compound & symmetry & case & theory & V/N [Å³ per atom] & observed \\
\hline
Ta2WMoS8 & Pmm2 & +0.8% uniaxial strain along [100] & PBE+D3(BJ) & 18.2 & - \\
rhombohedral GaAl$_6$As$_5$Sb$_2$ & R3m, No. 160 & (0001) plane strained biaxially by +1.6% & PBEsol & 25.2 & - \\
spinel cadmium indate & - & under uniaxial strain of +1.5% in the [110] direction & CHGNet 0.3.0 (machine-learned potential) & 14.5 & unstrained CdIn2O4 (Fd-3m): volume 13.75 Å³/atom (diffraction) \\
RbPbI2Br & Pmmm & started as P21/m & PBEsol & 43.2 & - \\
MgZn3O4 & P3m1 & +0.8% uniaxial strain along [1-100] & PET-OMAD-S+D3(BJ) (machine-learned potential) & 11.6 & - \\
Pb2HfSnO6 & P4/mmm & - & MACE-MPA-0 (machine-learned potential) & 14.1 & - \\
trigonal B$_4$N$_3$As & P3m1, No. 156 & - & GFN1-xTB (tight binding) & 7.7 & - \\
tetragonal CoAgCu$_2$ & P4/mmm, No. 123 & external pressure of 7.5 GPa & LDA & 11.6 & - \\
monoclinic Zr$_4$Ta$_3$N$_7$ & C2/m, No. 12 & - & PBEsol & 11.2 & - \\
CaBaHf2O6 & P4/mmm & - & SevenNet-l3i5+D3(BJ) (machine-learned potential) & 14.1 & - \\
B1 calcium sulfide & - & external pressure of 1.5 GPa & PBE+D3 & 22.3 & CaS (Fm-3m) at ambient pressure: volume 23.03 Å³/atom (diffraction) \\
La2LuInO6 & R3 & - & PBE+rVV10L & 15.5 & - \\
monoclinic GeSnO$_2$ & P2$_1$/m, No. 11 & - & PET-OMat-S (machine-learned potential) & 17.0 & - \\
B2 CaCd & - & - & LAK & 29.5 & - \\
tetragonal BaTi$_2$SnO$_6$ & P4/mmm, No. 123 & - & r2SCAN & 12.4 & - \\
hexagonal AuNiO$_2$ & P6$_3$/mmc, No. 194 & - & MACE-MPA-0 (machine-learned potential) & 11.9 & - \\
3R-MoSSe & R3m & +2% uniaxial strain along [11-20] & MACE-MPA-0+D3(BJ) (machine-learned potential) & 18.9 & - \\
orthorhombic ZrHf$_2$O$_6$ & C222, No. 21 & - & PBE & 24.9 & - \\
monoclinic PtNi$_3$Si$_4$ & Pm, No. 6 & - & r2SCAN+rVV10 & 12.6 & - \\
orthorhombic InB$_7$N$_8$ & Cmm2, No. 35 & - & LDA & 9.6 & - \\
Ti2Ni2GeSi & Pmn21 & - & MACE-MPA-0 (machine-learned potential) & 13.7 & - \\
cubic lithium arsenide (Li$_3$As) & Fm$\bar{3}$m, No. 225 & - & PET-OMAD-S (machine-learned potential) & 14.0 & Li3As (P63/mmc): volume 16.27 Å³/atom (diffraction) \\
CrAl5 & P6322 & - & MACE-MPA-0 (machine-learned potential) & 14.7 & - \\
Rb2Mn3SnF12 & R-3m & - & PBE+U & 18.7 & - \\